Computed values

[GW (G₀W₀@PBE)] w-aluminum nitride, +2.4% uniaxial deformation along [0001], cell otherwise fixed: calculated smallest direct gap = 5.526 eV; vs observed: unstrained AlN (hexagonal, P63mc): band gap = 6.0 eV
[SCAN] InAlGaScO6 (#146), uniaxially strained by -1.5% along [0001]: calculated smallest direct gap = 4.021 eV
[PBE0] ordered CoGe0.5Si0.5 (#4), uniaxially strained by +1% along [010] (remark: doubtful: the step to a band edge, which was taken from another method's bands, may not hold here): calculated smallest direct gap = 0.776 eV
[PBE+D3(BJ)] PtSeS (P-3m1), on the lattice of HfSeS: calculated smallest direct gap = 0.955 eV
[hybrid DFT (HSE06)] lanthanum lutetium oxide (#156): calculated smallest direct gap = 6.084 eV; vs observed: LaLuO3 (Pnma): optical gap = 5.6 eV (at an unstated temperature, on a single crystal)
[PBE+D3(BJ)] rutile stannic oxide (#136), uniaxially strained by -0.8% along [001]: calculated smallest direct gap = 0.895 eV; vs observed: SnO2 (P42/mnm): band gap = 3.6 eV (n-type)
[HSE06@PBE] GaCsTe2 (#15): calculated smallest direct gap = 2.181 eV
[DFT (r2SCAN)] niobia (#65), +2.4% uniaxial deformation along [100], cell otherwise fixed: calculated smallest direct gap = 2.584 eV; vs observed: unstrained Nb2O5 (orthorhombic, Pbam): band gap = 3.5 eV
[DFT (PBE)] CdTeMoO6, sheet, +0.5% biaxial strain in its plane: calculated smallest direct gap = 3.260 eV
[hybrid DFT (HSE06)] SnPbO2 (P4mm), -1.5% biaxial strain in the (001) plane: calculated smallest direct gap = 2.441 eV
[HSE06@PBE] tetragonal zirconium oxide, +2.4% uniaxial deformation along [001], cell otherwise fixed: calculated smallest direct gap = 6.221 eV; vs observed: ZrO2 (tetragonal, P42/nmc): smallest direct gap = 5.87 eV (film, nanostructure, 5 nm layers in Al2O3 nanolaminate, Al2O3 absorption subtracted, optical transmission and reflection)
[hybrid DFT (HSE06)] Pb4SnSe5 (I4/mmm): calculated smallest direct gap = 0.381 eV
[DFT (PBE)] antifluorite Rb2S (Fm-3m): calculated smallest direct gap = 2.271 eV
[DFT (r2SCAN)] Sc4GaN5 (I4/mmm): calculated smallest direct gap = 0.550 eV
[GLLB-SC] Ba2CaWO6 (Fm-3m): calculated smallest direct gap = 5.189 eV; vs observed: Ba2CaWO6 (I4/m): optical gap = 3.6 eV (at room temperature, from the onset of optical absorption)
[GW (G₀W₀@PBE)] HfSSe (#156), uniaxially strained by +4.5% along [0001]: calculated smallest direct gap = 2.438 eV
[PBE0] In4AlP4As (Cm), on the lattice of In4AlP4Sb: calculated smallest direct gap = 1.695 eV
[DFT (PBEsol)] Ga4AlP2As3 (R3m), -1% biaxial strain in the (0001) plane: calculated smallest direct gap = 0.993 eV
[r²SCAN+rVV10] GaInAsSb (#25), lattice fixed to that of InGaPSb (remark: doubtful: the gap is so narrow that the bands may be crossed or inverted): calculated smallest direct gap = 0.029 eV
[DFT (PBE)] HfZr3O8 (Pmm2), -0.8% biaxial strain in the (100) plane: calculated smallest direct gap = 4.197 eV
[HSE06@PBE] tetragonal zirconium oxysulfide, biaxially strained by +0.75% in the (001) plane: calculated smallest direct gap = 1.941 eV
[mBJ] ordered In0.5Ga0.5Te (#23): calculated smallest direct gap = 0.364 eV
[PBE0@PBE] rutile germanium oxide (#136), uniaxially strained by -1.2% along [001]: calculated smallest direct gap = 4.318 eV; vs observed: unstrained GeO2 (rutile, P42/mnm): band gap = 4.68 eV
[B3LYP] SnTiHf2O8 (#71), uniaxially strained by +1.5% along [010]: calculated smallest direct gap = 3.754 eV